Simulation summary

Crystal, Symmetry, Case, experiment, Method, Result
CoNi3Si8, Pm-3m, -, -, PET-OMAD-S (machine-learned potential), shear modulus (VRH average) 70.26 GPa; E_VRH 184.5 GPa; highest phonon frequency at q = 0 for the cell used in the calculation 421.6 cm-1; CoSi2–NiSi2 mixing energy (Fm-3m endmembers as reference) -35.33 meV/atom; VRH Poisson's ratio 0.313; isotropic aggregate V_P 7.212 km/s
Ba2HfO4, I4/mmm, -, -, PET-OMAD-S (machine-learned potential), shear modulus (VRH average) 59.83 GPa; E_VRH 152.7 GPa; stiffness matrix element C11 232.5 GPa; stiffness matrix element C12 55.92 GPa; stiffness matrix element C13 65.49 GPa; stiffness matrix element C33 187.9 GPa
niningerite (magnesium sulfide), -, -, -, PET-OMAD-S (machine-learned potential), shear modulus (VRH average) 54.18 GPa; E_VRH 129.7 GPa; stiffness matrix element C11 144.8 GPa; stiffness matrix element C12 34.62 GPa; stiffness matrix element C44 53.58 GPa; VRH Poisson's ratio 0.197
B2 LuAg, -, -, -, PET-MAD-S 1.6 (machine-learned potential), shear modulus (VRH average) 30.58 GPa; E_VRH 80.82 GPa; stiffness matrix element C11 103.2 GPa; stiffness matrix element C12 61.74 GPa; stiffness matrix element C44 39.71 GPa; VRH Poisson's ratio 0.322
rhombohedral antimony, -, at 0.5 GPa, "Sb (R-3m) at ambient pressure: shear modulus = 20.6 GPa, Young's modulus = 78 GPa (293 K), C11 = 101.3 GPa (single crystal, 295 K), C12 = 34.5 GPa (single crystal, 295 K), C13 = 26.4 GPa (single crystal, ultrasonic pulse echo), C33 = 45 GPa (single crystal, 295 K)", PBEsol, shear modulus (VRH average) 29.41 GPa; E_VRH 73.13 GPa; stiffness matrix element C11 102.7 GPa; stiffness matrix element C12 30.12 GPa; stiffness matrix element C13 30.73 GPa; stiffness matrix element C33 56.02 GPa
tetragonal strontium molybdate, -, -, "shear modulus = 33.4 GPa (Hill average from single-crystal elastic constants, ultrasonic pulse), Young's modulus = 87 GPa, C11 = 119 GPa (tetragonal, single crystal, 298 K), C12 = 62 GPa (ultrasound velocities), C13 = 48 GPa (ultrasound velocities)", PBEsol, shear modulus (VRH average) 33.67 GPa; E_VRH 87.39 GPa; stiffness matrix element C11 120.2 GPa; stiffness matrix element C12 61.94 GPa; stiffness matrix element C13 46.17 GPa
LuRu2Sn, Fm-3m, -, -, PET-OMAD-S (machine-learned potential), shear modulus (VRH average) 76.97 GPa; E_VRH 199.3 GPa; stiffness matrix element C11 275.3 GPa; stiffness matrix element C12 104.7 GPa; stiffness matrix element C44 71.85 GPa; VRH Poisson's ratio 0.294
double perovskite cesium silver indium bromide, -, -, -, r2SCAN, shear modulus (VRH average) 11.16 GPa; E_VRH 29.39 GPa; stiffness matrix element C11 42.72 GPa; stiffness matrix element C12 18.63 GPa; stiffness matrix element C44 10.61 GPa
L10 PtZn, P4/mmm, -, -, PET-OMAD-S (machine-learned potential), shear modulus (VRH average) 67.15 GPa; E_VRH 179.9 GPa; stiffness matrix element C11 301.6 GPa; stiffness matrix element C12 113.5 GPa; stiffness matrix element C13 155.9 GPa; stiffness matrix element C33 230.5 GPa
rock salt barium telluride, Fm-3m, -, -, PBEsol, shear modulus (VRH average) 17.84 GPa; E_VRH 45.16 GPa; stiffness matrix element C11 78.39 GPa; stiffness matrix element C12 8.99 GPa; stiffness matrix element C44 11.04 GPa
fluorite-type PtSn2, -, -, -, PET-OMAD-S (machine-learned potential), shear modulus (VRH average) 14.31 GPa; E_VRH 40.82 GPa; stiffness matrix element C11 122.7 GPa; stiffness matrix element C12 77.64 GPa; stiffness matrix element C44 10.46 GPa; VRH Poisson's ratio 0.427
potassium hydride, Fm-3m, -, -, LDA, shear modulus (VRH average) 12.60 GPa; E_VRH 30.50 GPa; stiffness matrix element C11 39.86 GPa; stiffness matrix element C12 6.41 GPa; stiffness matrix element C44 10.41 GPa; highest phonon frequency at q = 0 for the cell used in the calculation 684.7 cm-1